Within PBEsol, lithium niobium bismuth oxide (Li$_{2}$NbBiO$_{6}$) in R$\bar{3}$, no. 148 is found to have a formation energy per atom of -2.0 eV atom⁻¹.
Within MACE-MPA-0 (machine-learned potential), SrAl2TiO6 in I-42m is found to have a formation energy per atom of -2.9 eV atom⁻¹.
Within PBE, tantalum vanadium molybdenum selenide (TaV$_{2}$MoSe$_{6}$) in R3, no. 146 is found to have a formation energy per atom of -0.6 eV atom⁻¹.
HfSeTe in Cm, no. 8 (Cm-type order, 54% pairs of dissimilar atoms) was studied in r²SCAN (remark: doubtful: it includes the strain energy of another functional's geometry), where its formation energy per atom equals -1.2 eV atom⁻¹.
cadmium tin sulfide (CdSnS$_{2}$) in P$\bar{6}$m2, no. 187 was studied in rev-vdW-DF2, where its formation energy per atom equals -0.4 eV atom⁻¹.
barium lanthanum titanium oxide (BaLaTi$_{2}$O$_{6}$) in Fm$\bar{3}$m, no. 225 was studied in r²SCAN, where its formation energy per atom equals -3.5 eV atom⁻¹.
lead mercury gallium oxide (Pb$_{2}$HgGa$_{2}$O$_{6}$) in R$\bar{3}$m, no. 166 was studied in MACE-MPA-0 (machine-learned potential), where its formation energy per atom equals -1.2 eV atom⁻¹.
Within r²SCAN, Ca$_{3}$AsBiO$_{7}$ in I4mm, no. 107 (remark: doubtful: it includes the strain energy of another functional's geometry) is found to have a formation energy per atom of -2.0 eV atom⁻¹.
SnHf2O6 in C222 was studied in PBEsol, where its formation energy per atom equals -2.6 eV atom⁻¹.
Mg$_{6}$S$_{3}$Se$_{2}$Te in P4/mmm, no. 123 was studied in PBEsol (remark: doubtful: it includes the strain energy of another functional's geometry), where its formation energy per atom equals -1.3 eV atom⁻¹.
barium boride (Ba$_{3}$B) in P6$_{3}$/mcm, no. 193 was studied in PBE+D3(BJ), where its formation energy per atom equals 0.4 eV atom⁻¹.
15R-ZnS was studied in r2SCAN+D4, where its formation energy per atom equals -1.0 eV atom⁻¹. In experiments on ZnS (F-43m), the formation enthalpy is -206 kJ/mol (298 K, thermochemical tables).
Within WC, Ba$_{2}$As$_{2}$O$_{5}$ in P2$_{1}$/c, no. 14 (remark: doubtful: it includes the strain energy of another functional's geometry) is found to have a formation energy per atom of -2.1 eV atom⁻¹.
Within MACE-MPA-0 (machine-learned potential), lead hafnium tin oxide (Pb$_{2}$HfSnO$_{6}$) in P4/mmm, no. 123 is found to have a formation energy per atom of -2.1 eV atom⁻¹.
rubidium lead chloride (Rb$_{2}$PbCl$_{6}$) in Fm$\bar{3}$m, no. 225 was studied in PBEsol, where its formation energy per atom equals -1.4 eV atom⁻¹. Experiment gives Rb2PbCl6 (Fm-3m) a formation enthalpy of -1293 kJ/mol (single crystal, 298 K).
Within PBE, titanium platinum silicide (TiPtSi$_{4}$) in Amm2, no. 38 (remark: doubtful: it includes the strain energy of another functional's geometry) is found to have a formation energy per atom of -0.2 eV atom⁻¹.
Within PET-OMat-S (machine-learned potential), the Ti-Mo compound TiMo$_{2}$ in I4/mmm, no. 139 is found to have a formation energy per atom of -0.1 eV atom⁻¹.
rutile-type ZrO$_{2}$ in P4$_{2}$/mnm, no. 136 was studied in PBE, where its formation energy per atom equals -3.4 eV atom⁻¹. In experiments on ZrO2 (phase not stated), the formation enthalpy is -1097.5 kJ/mol (298 K).
InGaPSb in Pmm2, no. 25 was studied in PET-MAD-S 1.6 (machine-learned potential), where its formation energy per atom equals -0.3 eV atom⁻¹.
In$_{2}$AlB$_{3}$As$_{6}$ in P$\bar{6}$, no. 174 was studied in PET-OMat-S (machine-learned potential) (remark: doubtful: it includes the strain energy of another functional's geometry), where its formation energy per atom equals 0.4 eV atom⁻¹.
Within RPBE, PbGeSi in P3m1, no. 156 is found to have a formation energy per atom of 0.3 eV atom⁻¹.
Na$_{3}$SbTe$_{4}$ in Pm$\bar{3}$m, no. 221 was studied in rSCAN (remark: doubtful: it includes the strain energy of another functional's geometry), where its formation energy per atom equals -0.3 eV atom⁻¹.
Ru$_{2}$SiO in P$\bar{6}$m2, no. 187 was studied in MACE-MPA-0 (machine-learned potential), where its formation energy per atom equals -0.3 eV atom⁻¹.
Within r2SCAN+D3(BJ), LiCH$_{3}$O$_{3}$ in Pna2$_{1}$, no. 33 (remark: doubtful: it includes the strain energy of another functional's geometry) is found to have a formation energy per atom of -1.3 eV atom⁻¹.
the Pt-Cu-Al compound PtCuAl$_{3}$ in P$\bar{3}$m1, no. 164 was studied in revPBE (remark: doubtful: it includes the strain energy of another functional's geometry), where its formation energy per atom equals -0.6 eV atom⁻¹.
Zn$_{3}$S$_{2}$Te in P3m1, no. 156 was studied in SevenNet-0 (machine-learned potential), where its formation energy per atom equals -0.6 eV atom⁻¹.
Within SevenNet-0 (machine-learned potential), Pb2TiZrO6 in P4/mmm is found to have a formation energy per atom of -2.4 eV atom⁻¹.
ordered Sc$_{0.75}$In$_{0.25}$N in R$\bar{3}$m, no. 166 was studied in PET-OMat-S (machine-learned potential), where its formation energy per atom equals -1.4 eV atom⁻¹.
Within PET-MAD-S 1.6 (machine-learned potential), an ultrathin sheet of GaGe$_{2}$SbS$_{5}$ is found to have a formation energy per atom of -0.3 eV atom⁻¹.
Within PBE, zirconium titanium tungsten nitride (ZrTiWN$_{3}$) in P3m1, no. 156 (remark: doubtful: it includes the strain energy of another functional's geometry) is found to have a formation energy per atom of -1.2 eV atom⁻¹.
inverse spinel Fe$_{3}$O$_{4}$ was studied in PBE, where its formation energy per atom equals -1.3 eV atom⁻¹. Experiment gives it a formation enthalpy of -1118 kJ/mol (magnetite, 298 K).
wurtzite BeSe was studied in rSCAN (remark: doubtful: it includes the strain energy of another functional's geometry), where its formation energy per atom equals -0.9 eV atom⁻¹.